DFT results

We ran DFT-PBE on TaNbN2 (P-62m) and found that its volume per atom is 10.9 Å³ per atom.
When trigonal ordered NbS0.5Se1.5 (P3m1) is calculated with GFN1-xTB (tight binding), the volume per atom is 17.2 Å³ per atom.
We ran DFT-PBE on LiAu3 (I4/mmm) (+2.25% biaxial strain in the (001) plane) and found that its volume per atom is 17.1 Å³ per atom. Measurements on unstrained LiAu3 (Pm-3m) find a volume of 15.68 Å³/atom (diffraction).
We ran PET-MAD-S 1.6 (machine-learned potential) on fluorite calcium difluoride (+1% biaxial strain in the (111) plane) and found that its volume per atom is 13.6 Å³ per atom. Experimentally, unstrained CaF2 (Fm-3m) has a volume of 13.58 Å³/atom (diffraction).
When cubic diindium monoxide (Pn-3m) is calculated with DFT-PBE, the volume per atom is 23.0 Å³ per atom.
We ran DFT-PBE on cubic dititanium carbide (Fd-3m) and found that its volume per atom is 13.4 Å³ per atom.
We ran PBE+D3(BJ) on trigonal CaMgCl4 (P-3m1) and found that its volume per atom is 24.8 Å³ per atom.
When monoclinic GeHfO4 (P2_1/m) (+1.5% uniaxial strain along [100]) is calculated with DFT-PBEsol (remark: doubtful: the cell may not be fully relaxed), the volume per atom is 17.7 Å³ per atom. Experiment gives unstrained GeHfO4 (I41/a) a volume of 10.34 Å³/atom (diffraction).
When Ba2ZrTiO6 (P4/mmm) (-1.5% uniaxial strain along [110]) is calculated with DFT-PBEsol, the volume per atom is 13.6 Å³ per atom.
When trigonal Na2F (P-3m1) is calculated with DFT (LDA), the volume per atom is 18.0 Å³ per atom.
When hexagonal Ti3V2Si3 (P6_3/mcm) (+1.5% biaxial strain in the (10-10) plane) is calculated with CHGNet 0.3.0 (machine-learned potential), the volume per atom is 14.7 Å³ per atom.
We ran DFT-PBEsol on hexagonal LaZn3Si2 (P6/mmm) (started as P63/m) and found that its volume per atom is 17.6 Å³ per atom.
When 27R-carborundum (-0.8% uniaxial strain along [11-20]) is calculated with PET-MAD-S 1.6 (machine-learned potential), the volume per atom is 10.3 Å³ per atom. When unstrained SiC (27-layer polytype, R3m) is measured, the volume is 10.34 Å³/atom (diffraction).
When InAl2As2Sb (Imm2) (+1.6% uniaxial strain along [010]) is calculated with DFT (LDA), the volume per atom is 26.0 Å³ per atom.
We ran GFN1-xTB (tight binding) on trigonal GeSi5C6 (P3m1) (at 4 GPa) and found that its volume per atom is 11.2 Å³ per atom.
When hexagonal barium monosulfide (P6_3/mmc) (started as wurtzite) is calculated with DFT-PBEsol, the volume per atom is 38.6 Å³ per atom. As measured, BaS (Fm-3m) has a volume of 32.58 Å³/atom (diffraction).
When ZrGeO4 (P-4m2) is calculated with rigid-ion Morse (force field), the volume per atom is 10.9 Å³ per atom. As measured, ZrGeO4 (I41/a) has a volume of 10.41 Å³/atom (diffraction).
When rhombohedral ordered Mg0.8Zn0.2O (R-3m) (-1.5% uniaxial strain along [0001]) is calculated with DFT-PBEsol, the volume per atom is 9.3 Å³ per atom.
We ran DFT-PBE on trigonal Ti2YScO6 (P3m1) and found that its volume per atom is 11.0 Å³ per atom.
We ran SevenNet-0 (machine-learned potential) on rhombohedral YFO (R3c) and found that its volume per atom is 12.1 Å³ per atom. Measurements on YFeO3 (Pnma) find a volume of 11.19 Å³/atom (diffraction).
When ScAl3N4 (Pm-3m) (at 12 GPa) is calculated with DFT-PBE, the volume per atom is 8.9 Å³ per atom.
We ran PET-OMat-S (machine-learned potential) on MoPt2Si3 (Pmc21) (-1.5% uniaxial strain along [001]) and found that its volume per atom is 14.9 Å³ per atom. When unstrained MoPt2Si3 (Pmc21) is measured, the volume is 14.57 Å³/atom (293 K, diffraction).
We ran PET-OMat-S (machine-learned potential) on polydymite (trinickel tetrasulfide) (-1.5% uniaxial strain along [111]) and found that its volume per atom is 14.9 Å³ per atom. Experimentally, unstrained Ni3S4 (Fd-3m) has a volume of 15.10 Å³/atom (diffraction).
When cubic Ge3Sb4 (I-43d) is calculated with SevenNet-l3i5 (machine-learned potential), the volume per atom is 28.7 Å³ per atom.
We ran DFT-PBEsol on alpha-cristobalite germanium(IV) oxide (P4_12_12) (-0.8% biaxial strain in the (110) plane) and found that its volume per atom is 14.7 Å³ per atom. In experiments on unstrained GeO2 (P42/mnm), the volume is 9.23 Å³/atom (diffraction).
When CsCl-type rubidium iodide (-2% biaxial strain in the (001) plane) is calculated with DFT (r2SCAN), the volume per atom is 42.0 Å³ per atom. In the lab, unstrained RbI (Fm-3m) shows a volume of 49.21 Å³/atom (diffraction).
When WTi3Si4 (Pm) (at 7.5 GPa) is calculated with DFT-PBE, the volume per atom is 14.1 Å³ per atom.
When monoclinic Y6InGaN8 (C2/m) (-0.8% uniaxial strain along [010]) is calculated with MACE-MPA-0 (machine-learned potential), the volume per atom is 13.9 Å³ per atom.
We ran DFT-PBEsol on orthorhombic BaCd2S3 (Cmmm) (at 1 GPa) and found that its volume per atom is 26.4 Å³ per atom.
We ran DFT-PBEsol on monoclinic ordered GaAs0.25Sb0.75 (Cm) (at 0.5 GPa) and found that its volume per atom is 26.8 Å³ per atom.
When trigonal Ge7C (P3m1) is calculated with DFT-PBE, the volume per atom is 21.0 Å³ per atom.
We ran AM05 on hexagonal manganese monoantimonide and found that its volume per atom is 18.7 Å³ per atom. Measurements on it find a volume of 21.57 Å³/atom (diffraction).